We ran PBEsol on In4GaAs3Sb2 (space group Imm2) ((010) biaxial strain, ε = +2.25%) and found that its average volume per atom is 24 Å^3/atom.
We ran LDA on SnMo2Se4Te2 (space group P3m1) and found that its D(E) averaged from about 0.2 eV below to about 0.2 eV above E_F is 0.248 states/eV per atom.
When ScRhIn5 (space group P4/mmm) (-0.5% uniaxial deformation along [100]) is calculated with v2-sregTM, the D(E) averaged from about 0.2 eV below to about 0.2 eV above E_F is 0.321 states/eV per atom.
We ran BEEF-vdW on Pb2Cd2S3Se (space group P4/mmm) and found that its calculated energy band gap is 0.0 eV.
When Bi2Se2Te (space group R3m) ((0001) biaxial strain, ε = +3%) is calculated with PBE0, the calculated direct gap E_g,dir is 1.054 eV. Experiment gives unstrained Bi2Se2Te (alloy, R-3m) a band gap of 0.25 eV (ARPES at 10-80 K).
When As2Sb2Se3Te3 (space group Pm) is calculated with PBEsol, the D(E) averaged from about 0.2 eV below to about 0.2 eV above E_F is 0.151 states/eV per atom.
When beta-CeZnPO ((10-10) biaxial strain, ε = +0.75%) is calculated with HSE06, the largest local magnetic moment (spin contribution) is 0.938 μB.
When Ba4Ge (space group I4/m) is calculated with r²SCAN, the formation energy from the elements is -0.3 eV/atom.
We ran TM on Hf3TiO8 (space group R-3m) (under 16 GPa pressure) and found that its calculated direct gap E_g,dir is 2.308 eV.
When W3S2Se2Te2 (space group P3m1) (under 1.5 GPa pressure) is calculated with r²SCAN+rVV10, the calculated energy band gap is 0.6 eV.
When SrAuAs (space group P-6m2) ((0001) biaxial strain, ε = +0.8%) is calculated with LDA, the D(E) averaged from about 0.2 eV below to about 0.2 eV above E_F is 0.050 states/eV per atom, the E_strained − E_unstrained is 1.790 meV atom⁻¹ and the average in-plane stress (σ_xx + σ_yy)/2 (tensile > 0) is 1.658 GPa.
We ran HSE06 on In2Si2O7 (space group P2_1/m) (+1.5% strain along [100], no Poisson relaxation) and found that its calculated energy band gap is 4.1 eV.
We ran SOGGA on In2Al4As5Sb (space group P3m1) and found that its formation energy from the elements is -0.2 eV/atom.
When IrCoAl2 (space group P4/mmm) (lattice fixed to that of IrCoGa2) is calculated with PBEsol, the net magnetization is 0.0 Bohr magnetons per atom.
We ran PBEsol on VW7 (space group P4/mmm) and found that its D(E) averaged from about 0.2 eV below to about 0.2 eV above E_F is 0.382 states/eV per atom, its Hill-averaged shear modulus G_H is 147.3 GPa, its Young's modulus E in the Hill approximation is 381.5 GPa, its C11 is 496.5 GPa, its C12 is 235.4 GPa and its C13 is 197.3 GPa.
We ran r²SCAN+D3(BJ) on C4H6N2Se4 (space group P-1) (under 1 GPa pressure) (remark: doubtful) and found that its orientationally averaged effective hole mass (harmonic average) is 1.490 m₀.
When Hf4Fe4Cu2Rh2AlIn3 (space group Fmm2) ((001)-plane biaxial strain: +1%, cell clamped out of plane) is calculated with r²SCAN (remark: doubtful), the largest local magnetic moment (spin contribution) is 2.247 μB, the E_strained − E_unstrained is 3.052 meV atom⁻¹ and the average in-plane stress (σ_xx + σ_yy)/2 (tensile > 0) is 2.942 GPa.
We ran MS2 on Pb3Nb2O8 (space group R-3m) (lattice fixed to that of Ba3Nb2O8) and found that its calculated direct gap E_g,dir is 3.211 eV.
When CuNb13O33 (space group C2/m) ((100) biaxial strain, ε = +3%) is calculated with PET-MAD-S 1.6 (machine-learned potential), the average volume per atom is 15 Å^3/atom. Measurements on unstrained CuNb13O33 (C2/m) find a volume of 14.04 Å³/atom (294 K, diffraction).
We ran PET-MAD-S 1.6+D3(BJ) (machine-learned potential) on Fr3HF2 (space group P-3m1) (remark: without LO-TO splitting) and found that its highest optical phonon frequency at Γ is 528 1/cm.
We ran PBEsol on TaFeRh6 (space group P4/mmm) and found that its unit cell dimension a is 5.394 Å, its unit-cell edge length c is 3.803 Å, its mass density is 12.82 g/cm3 and its mean nearest-neighbour (NN) spacing is 2.673 Å.
When Mg2Be2ZnTe5 (space group R3m) (under 1 GPa pressure) is calculated with MACE-MPA-0 (machine-learned potential), the average volume per atom is 22 Å^3/atom.
We ran LDA on VHfPtSe6 (space group P3m1) (remark: doubtful: it includes the strain energy of another functional's geometry) and found that its formation energy from the elements is -0.7 eV/atom.
When Ca2RuAgO6 (space group R3) is calculated with HLE16, the largest local magnetic moment (spin contribution) is 1.414 μB.